According to r2SCAN+D3(BJ), W2Mo2SeS7 [P1] has a mean atomic volume of 18.3 Å³ per atom. At the HISS level, SiO2 (silica) [C2] ((010) biaxial strain, ε = -0.8%) shows a calculated energy band gap of 8.49 eV. In experiments on unstrained SiO2 (amorphous, fused silica), the band gap is 8.7 eV. According to PET-MAD-S 1.6 (machine-learned potential), Ca2YMg3 [P4/mmm] has a lowest q = 0 optical phonon frequency ν_opt (minus sign if imaginary) of 84.44 cm^-1. At the TASK level, KMgAgTe2 [I-4m2] (remark: doubtful) shows a mh* (harmonic average over directions) of 0.781 m0. According to optB86b-vdW, V4InGeN2 [P-6m2] has a mean atomic volume of 12.3 Å³ per atom. According to DFT-r2SCAN, Na2SnTeO6 [R3] has a heat of formation of -1.68 eV per atom. According to GFN1-xTB (tight binding), Ga3AlN4 [R3m] has a lowest q = 0 optical phonon frequency ν_opt (minus sign if imaginary) of 74.43 cm^-1. At the optB88-vdW level, LaNi2In [R-3m] shows a mean atomic volume of 20.1 Å³ per atom. At the vdW-DF3-opt1 level, SiAsS [P-1] shows a calculated energy band gap of 1.33 eV. According to PET-OMAD-S+D3(BJ) (machine-learned potential), Sb2S2Te [R-3m] ((0001) biaxial strain, ε = -0.75%) has a mean atomic volume of 24.5 Å³ per atom. According to vdW-DF3-opt1, Au3PSe4 [Pmn21] (remark: doubtful: the gap is so narrow that the bands may be inverted) has a mh* (harmonic average over directions) of 0.598 m0. According to DFT-r2SCAN, HfCu3Se2S2 [Cmm2] has a mean atomic volume of 22.1 Å³ per atom. According to DFT-r2SCAN, Zr2CoSi2 [C2/m] (uniaxially strained by +0.8% along [010]) has a mean atomic volume of 15.9 Å³ per atom. At the MACE-MPA-0 (machine-learned potential) level, tiemannite (mercury selenide) (uniaxially strained by -1.5% along [111], zero transverse strain) (remark: without LO-TO splitting) shows a highest phonon wavenumber at q = 0 (without LO–TO splitting) of 109 cm^-1. In experiments on unstrained HgSe (F-43m), the highest zone-centre phonon is 132 cm⁻¹ (far-infrared reflectivity). At the DFT-HSE06 level, Mg3ZnS4 [R-3m] (at the lattice parameters of Mg3ZnSe4) shows a calculated direct gap Eg,dir of 2.828 eV. According to BLYP, Li2MgBrCl3 [Amm2] (remark: doubtful: it includes the strain energy of another functional's geometry) has a mixing enthalpy with respect to Cmmm Li2MgBr4 and Cmmm Li2MgCl4 of 6.607 meV per atom.